DFT results

* SiHIF2 (P-1, triclinic): r²SCAN+D4 theoretical min. direct gap 5.22 eV
* Tl2SrO4 (Pnma, orthorhombic): r²SCAN V/N 14.5 Å³/atom; vs measured: volume = 14.27 Å³/atom (diffraction)
* VWN2 (P63/mmc, hexagonal), spin polarization neglected: r²SCAN volumetric mass density 11.56 g/cc, energy of cohesion 6.18 eV atom⁻¹, density of states at the Fermi energy 0.63 per eV per atom
* layered antiperovskite Na4OI2: HSE theoretical min. direct gap 3.64 eV, volumetric mass density 3.45 g/cc, decomposition energy (negative if stable) -8 meV/atom
* Li2YAgP2 (P3m1): r²SCAN+rVV10 volumetric mass density 4.53 g/cc, energy of cohesion 3.94 eV atom⁻¹
* Li2ZnSiS4 (I-42m, tetragonal): r²SCAN magnetization M 0.00 μ_B/atom
* Cs3Au4Ga (Pmmn, orthorhombic): r²SCAN magnetization M 0.00 μ_B/atom
* Rb2O (Pnma): r²SCAN E_form -1.04 eV atom⁻¹; vs measured: Rb2O (Fm-3m): formation enthalpy = -339 kJ/mol, or -1.171 eV/atom (298 K)
* Rb7K3Cl10 (Cm): HSE theoretical min. direct gap 5.77 eV
* Mg3Br4Cl2 (C2/m, monoclinic): r²SCAN+rVV10 magnetization M 0.00 μ_B/atom
* Lu2SeO6 (P321, trigonal): HSE V/N 12.2 Å³/atom
* Cs2LiAuS2 (Cccm, orthorhombic): r²SCAN, on the structure from r²SCAN+rVV10 r2SCAN electronic dielectric constant ε_∞ 4.07
* Sc2Ni (I4/mcm): GGA-PBE theoretical band gap 0.00 eV; vs measured: Sc2Ni (fcc, Fd-3m): band gap = 0 eV (a metal, no gap)
* K2WTcO6 (P4/mmm, tetragonal): HSE theoretical min. direct gap 2.46 eV, volumetric mass density 6.30 g/cc
* TcSb2O5 (C2/m, monoclinic): r²SCAN theoretical band gap 1.57 eV
* Cs3KTe (Pm-3m, cubic): GGA-PBE E_form -0.54 eV atom⁻¹